DFT results

DFT (PBEsol) run on TiNiAl in P63/mmc, on the lattice of TiPdAl finished: ⟨dNN⟩ = 2.583 angstrom, avg. NN distance at the Ni site (11 neighbors) = 2.747 angstrom
PET-MAD-S 1.6 (machine-learned potential) run on C3 Zr2 in Cmcm finished: E_f = -0.20 eV atom⁻¹
hybrid DFT (HSE06) run on Cu1 S2 Y1 in C2/m finished: average volume per atom = 20.8 Å³ per atom [lab value: Cu1 S2 Y1 (Pnma): volume = 21.06 Å³/atom (diffraction)]
rVV10 run on S3 Se1 Sn1 W1 in R3m finished: E_f = -0.37 eV atom⁻¹
optB88-vdW run on Cr2 Nb3 in I4/mmm (remark: doubtful: it includes the strain energy of another functional's geometry) finished: E_f = 0.06 eV atom⁻¹
DFT-LDA run on Al6 Mn5 in Immm (remark: doubtful: it includes the strain energy of another functional's geometry) finished: E_f = -0.15 eV atom⁻¹
DFT (PBEsol) run on Co13 Fe3 in Amm2 finished: net magnetization = 1.76 μB/atom
DFT (PBEsol) run on Ir4 Ni1 Rh5 in P4/mmm, -0.5% uniaxial strain along [001] finished: average volume per atom = 13.4 Å³ per atom